bond scission of adsorbed RuH(PF3)2 that gives Ru(PF3)2* and H* on ruthenium (0001) | harmonic transition-state theory on optB88-vdW//rev-vdW-DF2 (remark: the same calculation in rev-vdW-DF2 missed its lab check on barriers; a bond is so stretched that an adsorbate may be little more than its pieces; a ligand is bound by another atom than usual) | 200 °C forward rate constant, log10(k/s⁻¹): 10.0 | 300 °C forward rate constant, log10(k/s⁻¹): 10.5 | 400 °C forward rate constant, log10(k/s⁻¹): 10.9
substrate-free HfO2 film 8 cation layers thick, cut parallel to the (-101) plane of the monoclinic P21/c crystal, 3 O adsorbed as peroxide per 35 Å² cell on each surface | r²SCAN+rVV10 (remark: not checked against measurements) | effective coordination number in cation layer 1 from the surface, averaged over both faces: 7.2 | effective coordination number in cation layer 2 from the surface, averaged over both faces: 7.2 | effective coordination number in cation layer 3 from the surface, averaged over both faces: 6.8 | effective coordination number in cation layer 4 from the surface, averaged over both faces: 6.75
low-density amorphous InGaZnO4 (5.24 g/cm³), O atom (bonded to 1 Ga and 3 Zn; to 1 Ga and 2 Zn without the defect; 2.58 Å from the defect) at an O vacancy holding two H (charge 0; as two H on metals; the missing O was bonded to 2 In and 2 Zn; nearest metals In at 1.9 Å, In at 2.2 Å, Zn at 2.3 Å, Zn at 2.3 Å and Ga at 3.4 Å) | LAK on r²SCAN geometries (remark: such values missed their lab check; a learned potential made the glass) | ¹⁷O quadrupolar coupling constant C_Q: 3.56 MHz
*NO → *N + *O on Mo(110), O precoverage 10.7 atoms/nm², in-plane cell area 1.12 nm² | harmonic transition-state theory on optB88-vdW//rev-vdW-DF2 (remark: the same calculation in rev-vdW-DF2 missed its lab check on clean surfaces' barriers; the layer rearranges into a higher form than its reference, and a lower one may exist; the layer has a lower arrangement that the search missed; the barrier may be too high, as the path starts above the reactants' lowest state; no saddle was found on the path) | 200 °C forward rate constant, log10(k/s⁻¹): 9.3 | 300 °C forward rate constant, log10(k/s⁻¹): 10.0 | 400 °C forward rate constant, log10(k/s⁻¹): 10.6 | log10 k_b (s⁻¹ per site, unit coverages) at 300 °C: -17.5
SiBr2Cl2* → SiBrCl2* + Br* on the Si-terminated Mo5Si3(110) surface | harmonic transition-state theory on optB88-vdW//rev-vdW-DF2 (remark: the same calculation in rev-vdW-DF2 missed its lab check on barriers; DFT didn't follow the whole path) | 200 °C forward rate constant, log10(k/s⁻¹): 9.1 | 300 °C forward rate constant, log10(k/s⁻¹): 9.8 | 400 °C forward rate constant, log10(k/s⁻¹): 10.2 | log10 k_b (s⁻¹ per site, unit coverages) at 300 °C: -5.3 | log10 of the reactive uptake coefficient per gas-surface collision at T = 300 °C: -2.4
a-InGaZnO (In:Ga:Zn = 5:1:3), Zn atom (bonded to 4 O; 3.75 Å from the defect) at an O vacancy holding one H (charge +1; as H on metal; the missing O was bonded to 2 In and 1 Zn; nearest metals In at 2.1 Å, In at 2.1 Å, Zn at 2.2 Å, In at 3.2 Å and Zn at 3.2 Å) | r2SCAN meta-GGA (remark: such values missed their lab check; a learned potential made the glass; the sign means little, as η is near 1) | ⁶⁷Zn C_Q: 15.4 MHz | EFG asymmetry parameter η: 0.91
otherwise H-covered Si(110), band of the bend of SiH bonded to three Si (4 modes per cell) at the reacting site after the step SiH3Cl(g) → SiH3* + Cl* (at two bonded surface atoms (bare Si and bare Si)), 1.3 nm² cell | DFT (PBEsol) (remark: not checked against measurements; the product may have lower forms) | IR intensity per cell with the field normal to the surface: 1.3 km/mol
one Ti atom adsorbed on the bare (0001) surface of α-Al2O3, no reaction with the surface | rev-vdW-DF2 (remark: the same calculation in r2SCAN+rVV10 missed its lab check) | energy required to remove the adatom from the surface to vacuum as a free atom: 3.48 eV
alpha-quartz SiO2 (P3221), Cr on Si's site, net spin 1 μB at charge +1 and 2 μB at charge 0 | r2SCAN meta-GGA (remark: such values missed their lab check) | E_rel (q = +1, from the q = 0 geometry): 0.97 eV | HR factor, q = +1, starting at the q = 0 geometry: 15 | ħω_eff, charge state q = +1, along the +1/0 configuration coordinate: 53 meV | E_rel (q = 0, from the q = +1 geometry): 1.06 eV | HR factor, q = 0, starting at the q = +1 geometry: 16 | ħω_eff, charge state q = 0, along the +1/0 configuration coordinate: 55 meV
Si0.5Ge0.5(100)-(2×1), with one H on each dimer atom, reaction SiH3Me → SiH2Me* + H* (opening one of the surface's Si-Ge bonds; SiH3Me = methylsilane), 1.22 nm² cell, gas at 10 Pa | transition-state theory on r²SCAN+rVV10 (remark: this method missed its lab check on sticking probabilities; one random arrangement of the alloy; with estimated vibrations) | Arrhenius activation energy of the reaction from the adsorbed state at 250 °C: 1.97 eV | log10 of the frequency factor for reaction of the adsorbed molecule in s⁻¹ at 250 °C: 12.9 | log10(k/s⁻¹) from the adsorbed state at 250 °C: -6.1 | log10(k_−1/s⁻¹) for the reverse step at 250 °C: -6.7 | log10 of the reactive sticking coefficient at 250 °C: -19.6
Rh (Fm-3m), (111) surface | r²SCAN+rVV10//rev-vdW-DF2 (remark: not checked against measurements) | work function φ: 5.22 eV [experimental value: work function = 5.6 eV ((111) face)]
gallium phosphide (GaP) (F-43m, cubic), intrinsic stacking fault (ISF) on (111), 2% in-plane biaxial tension (strain) | LDA on r²SCAN geometries (remark: not checked against measurements) | fault energy per unit area: 59.2 mJ/m²
surface decomposition of NH2* to NH* + H* on the Si termination of tetragonal-phase MoSi2(112) | optB88-vdW//rev-vdW-DF2 (remark: not checked against measurements) | reaction energy E_rxn, non-interacting separate adsorbates: -0.15 eV
HfI4 on O-precovered W(110) (half monolayer, threefold hollows, 2×1 periodicity), intact molecule, surface coverage 0.88 nm^-2 | r²SCAN+rVV10 | net charge of the adsorbed species by Bader partitioning: 0.39 e | adsorbate-induced work-function shift, Δφ: -0.12 eV
a-SiO2 with OH:Si = 1:6 (Si36O75H6 cell), one CH4 molecule, one amorphous cell, at its Si12O12 ring bottleneck, nearest atom 2.35 Å from the center in the gas-free matrix, minimum penetrant–matrix distance H–O 2.11 Å | r²SCAN+rVV10 (remark: the glass is a bond-switching model) | jump distance: 3.6 Å | maximum displacement of any glass atom between the initial and final states of the hop: 0.9 Å | energy barrier for that single jump from its higher-energy side at coarser settings: 0.16 eV | single-jump E_a from the more stable side (coarser settings): 1.00 eV
germanium (Ge), point defect C_i, at the measured lattice, charge 0, Cs symmetry, local vibrational mode: the highest of 3, mainly a stretch of Ge-C | HSE06 hybrid DFT (remark: the ground state's spin is unsure) | ω_harm (64-site cell, 1 k-point): 775 cm-1